Computed values

NbO2 in I41/amd, No. 141, +0.5% uniaxial strain along [110]
functional: PET-MAD-S 1.6 (machine-learned potential)
atomic volume: 11.9 Å3/atom
experiment: unstrained NbO2 (I41/a): volume 11.69 Å³/atom (diffraction)

SrBi2Cr2O7 in C2, No. 5
functional: PBE+U
magnetic moment: 0.00 μB/atom

PdNi in R-3m, +2% biaxial strain in the (0001) plane, other dimensions held
functional: MACE-MPA-0 (machine-learned potential)
strain-induced change in total energy: 12.39 meV atom⁻¹
mean in-plane stress (negative in compression): 6.951 GPa

Cs4Au6S5 in P31m, No. 157, -1.5% uniaxial strain along [11-20], other dimensions held
functional: PBE+D3(BJ)
calculated bandgap energy: 2.27 eV

CsAlSTe in Pmm2
functional: PBE
atomic volume: 36.5 Å3/atom

Sr2ZrRuO6 in I4/m, No. 87, +3.6% uniaxial strain along [100]
functional: SevenNet-0 (machine-learned potential)
strain-induced change in total energy: 7.826 meV atom⁻¹
σ_uniaxial (tensile > 0): 5.264 GPa

ScInGa2O6 in R3, No. 146
functional: GW (G₀W₀@PBE)
calculated bandgap energy: 4.36 eV

MgZnF4 in Cmmm, No. 65, +1.6% uniaxial strain along [010]
functional: PET-MAD-S 1.6 (machine-learned potential)
atomic volume: 11.3 Å3/atom

Co2AgCu2 in R-3m, +1.2% biaxial strain in the (0001) plane
functional: PBE
out-of-plane strain ε⊥ for the (0001) orientation: -0.810 %

NiB in Pm-3m, No. 221
functional: r2SCAN
DOS within ~0.2 eV of EF: 0.403 states/eV per atom

HfTiSi2 in Pmc21, No. 26, -2.4% uniaxial strain along [100]
functional: PBEsol
maximum distance from Hf to its first-shell neighbors: 2.865 angstrom
average lateral strain: 0.763 %

cubic SrRuO3, at 5 GPa
functional: PBEsol
magnetic moment: 0.21 μB/atom
experiment: SrRuO3 (orthorhombic) at ambient pressure: saturation moment per atom 0.28 μB (low temperature)

In2NAs in R3m, No. 160, -1% biaxial strain in the (0001) plane
functional: PET-OMat-S (machine-learned potential)
strain-induced change in total energy: 1.527 meV atom⁻¹
mean in-plane stress (negative in compression): -1.123 GPa

PtNiCu2Al4 in Pmmm, No. 47, -1% biaxial strain in the (001) plane
functional: r2SCAN+rVV10
calculated bandgap energy: 0.00 eV

NbTi3Si2Ge2 in Pmmm, No. 47, +0.75% uniaxial strain along [010]
functional: PBE
remark: doubtful: the k-mesh, or the interpolation on it, may be too coarse
DOS within ~0.2 eV of EF: 0.602 states/eV per atom

TiMoMn2 in Fm-3m
functional: PET-OMat-S (machine-learned potential)
ΔEf: -0.23 eV per atom